[DFT (r2SCAN)] Zn4BeSe2Te3 (Cm), 3 GPa: low-frequency dielectric constant = 9
[DFT-PBEsol] Na4ZnAs2 (R-3m) (remark: doubtful): low-frequency dielectric constant = 10
[DFT-PBEsol] rocksalt aluminum nitride, (001) in-plane biaxial strain of -1.2%: low-frequency dielectric constant = 18 [experiment: unstrained AlN (P63mc): static permittivity = 8.8 (298 K)]
[DFT (r2SCAN)] sodium hexachlorostannate (P-31m): low-frequency dielectric constant = 6
[DFT-PBEsol] Li2InGaSe4 (I-4), +1% uniaxial strain along [001]: low-frequency dielectric constant = 9
[DFT (r2SCAN)] PbLaSbO6 (P312), +2% (11-20) biaxial strain, out-of-plane dimension fixed: low-frequency dielectric constant = 17
[r2SCAN+D3(BJ)] InNbO4 (Pnc2), +2.4% biaxial strain in the (001) plane: low-frequency dielectric constant = 22
[DFT (r2SCAN)] BaCd2F6 (Immm): low-frequency dielectric constant = 9
[DFT (r2SCAN)] BaMg5P4 (P-3m1), +2.25% uniaxial strain along [1-100]: low-frequency dielectric constant = 20
[r2SCAN+D3(BJ)-ATM] RbMg4SbBi2 (P4/mmm) (remark: doubtful): low-frequency dielectric constant = 14
[DFT-PBEsol] Cu2InGaO4 (copper indium gallium oxide) (P2/m) (remark: doubtful): low-frequency dielectric constant = 10
[DFT (r2SCAN)] Mg2CdZnO4 (magnesium cadmium zinc oxide) (P-4m2), +1% strain along [001], no Poisson relaxation: low-frequency dielectric constant = 8
[r2SCAN+D3(BJ)] LaIrH6 (lanthanum iridium hydride) (R-3m), (11-20) in-plane biaxial strain of -1.2%: low-frequency dielectric constant = 24
[DFT-PBEsol] CO2 (C2): low-frequency dielectric constant = 6 [experiment: CO2 (Pa-3): static permittivity = 2.12 (polycrystal, 96% dense, time-domain reflectometry)]
[DFT-PBEsol] Mg4TaNbN6 (magnesium tantalum niobium nitride) (C2): low-frequency dielectric constant = 26
[DFT (r2SCAN)] K2PbSeTe (P21/m): low-frequency dielectric constant = 9